Calculated properties

Calculations on Hf3ZrTa2W2Si4 (Pm, #6) with r²SCAN yield a ρ of 11.93 g/cm3, an average nearest-neighbor distance of 2.612 angstrom, an a of 6.940 angstrom, a unit-cell parameter b of 3.544 angstrom, a unit-cell parameter c of 8.311 angstrom and a lattice angle β of the conventional cell of 90.03 degrees.
With r2SCAN+rVV10, we obtain for a neutral F interstitial in Rb2CrF5 (P4/mmm) (32-atom cell, from the pure elements) an energy of formation of -0.9 eV.
Calculations on the point defect Cl_F in BaCuSeF (P4/nmm, #129) (1/8 substitution) with HSE06 (remark: doubtful: it includes the strain energy of another functional's geometry) yield a substitution energy E_sub of 3.0 eV.
With HSE06, we obtain for the point defect S_N (site 1 of 2) in Ba2CN2BrI (Cm, #8) (1/8 substitution) a computed largest gap near E_F of 3.438 eV, a computed highest occupied to lowest unoccupied eigenvalue gap of 0.924 eV, a total magnetic moment per cell of 1 Bohr magnetons and a largest on-site spin moment of 0.196 Bohr magnetons.
Calculations on F substituting for O in Rb2HgO2 (I4/mmm) (1 in 18) with r²SCAN yield a total magnetic moment per cell of 1 Bohr magnetons and a largest on-site spin moment of 0.514 Bohr magnetons.
With optPBE-vdW, we obtain for Zr3Ru2NiGa3(10-10) surface (P-62m, #189) (film thickness 12.3 Å) (remark: doubtful: it includes the strain energy of another functional's geometry) a surface energy of 2.0 J/m².
Calculations on MnBi2Te4 (P-1) with optPBE-vdW (remark: not the ground state) yield a largest on-site spin moment of 4.194 Bohr magnetons. In experiments on MnBi2Te4 (R-3m), the ordered moment is 4.04 μB (for Mn, 10 K, neutron powder diffraction).
Calculations on a (100)-oriented slab of MoRu2Ni (film thickness ca. 8 Å, Miller–Bravais indices {11-20} in the hexagonal parent, Pt substitution at the outermost Ni positions) with HSE06 yield a work function of 4.6 eV.
With PBEsol, we obtain for the neutral point defect Pt_Zr in Zr4PtSi (P4/mcc, #124) (supercell size: 24 atoms) a mean density of states in a window of roughly ±0.4 eV centred on E_F of 0.907 states/eV per atom.
Calculations on a neutral Sn interstitial in Au3In4Sn2 (P-3m1) (36-atom cell, from the pure elements) with r2SCAN+SOC (remark: doubtful: it includes the strain energy of another functional's geometry) yield an energy of formation of 2.2 eV.
Calculations on the (10-10) surface of Hf3Rh2NiGa3 (P-62m) (18.4 Å film) with HSE06 yield a computed band-gap energy of 0.0 eV.
Calculations on the point defect W_Nb in NbMo7 (P4/mmm, #123) (1/4 substitution) with r2SCAN+SOC (remark: doubtful: it includes the strain energy of another functional's geometry) yield a substitution energy E_sub of 0.4 eV.